formula & space group & theory & phonon-limited resistivity at 300 K [μΩ cm] & lab value \\
\hline
Ca$_{3}$Al$_{2}$Ge$_{2}$ & Immm, #71 & r²SCAN & 49.0 & - \\
Mn2Au & I4/mmm & PBEsol & 17.0 & resistivity = 16 μΩ cm (tetragonal I4/mmm, single crystal, in the basal plane, 300 K, four-point resistivity) \\
Sc$_{5}$ZrZn$_{4}$ & P4/mmm, #123 & r²SCAN & 58.0 & - \\
GdPt2 & Fd-3m & PBEsol & 38.0 & - \\
C14 Laves phase ZrRe$_{2}$ & - & PBEsol + spin-orbit coupling & 92.0 & - \\
PuTe$_{2}$ & P4/nmm, #129 & PBEsol & 42.0 & - \\
PdTe2 & P-3m1 & PBEsol + spin-orbit coupling & 21.0 & resistivity = 60 μΩ cm (CdI2 type, ceramic, 300 K, electrical resistivity) \\
ScS & P6$_{3}$/mmc, #194 & r²SCAN & 47.0 & ScS (Fm-3m): resistivity = 20 μΩ cm (300 K) \\
SrIn2 & P63/mmc & r²SCAN & 43.0 & - \\
Ba$_{3}$Ir$_{4}$Sn$_{4}$ & I$\bar{4}$3m, #217 & PBEsol + spin-orbit coupling & 92.0 & - \\
C1b MnPtSn & - & PBEsol & 9.7 & - \\
Ti$_{4}$AlCN$_{2}$ & P6$_{3}$/mmc, #194 & r²SCAN & 97.0 & - \\